MACE-MPA-0 (machine-learned potential) predicts that ScCrH₂ (Pmmm) (uniaxial [001] strain of -1%) has a lowest optical phonon at the zone centre (negative if imaginary) of 138.6 cm⁻¹.

GGA-PBEsol predicts that SnSi₃ (P4̄m2) (lattice fixed to that of GeSi₃) has a lowest optical phonon at the zone centre (negative if imaginary) of 39.06 cm⁻¹.

In experiments on BeTe (F-43m), the electronic permittivity is 6.9. LDA gives wurtzite BeTe (P63mc) a lowest optical phonon at the zone centre (negative if imaginary) of 66.95 cm⁻¹ and a mean electronic relative permittivity of 7.536.

r2SCAN+rVV10 gives ZrPtSe₄ (P2/m) a lowest optical phonon at the zone centre (negative if imaginary) of -104.7 cm⁻¹.

PBEsol+U predicts that tetragonal perovskite barium titanium oxide (at 4 GPa) (remark: doubtful) has a lowest optical phonon at the zone centre (negative if imaginary) of 174.2 cm⁻¹.

GGA-PBE gives Ti₂MnOs (Fm3̄m) (at 6 GPa) a lowest optical phonon at the zone centre (negative if imaginary) of 209.1 cm⁻¹.

MACE-MPA-0+D3(BJ) (machine-learned potential) predicts that LuGa2AlO6 (R3) has a lowest optical phonon at the zone centre (negative if imaginary) of 140.8 cm⁻¹.

PBE+D3(BJ) predicts that Al₄Se₃S (P3m1) has a lowest optical phonon at the zone centre (negative if imaginary) of 22.90 cm⁻¹, a mean electronic relative permittivity of 6.604, a long-wavelength refractive index (mean over directions) of 2.570 and a birefringence (extraordinary less ordinary index) of -0.318.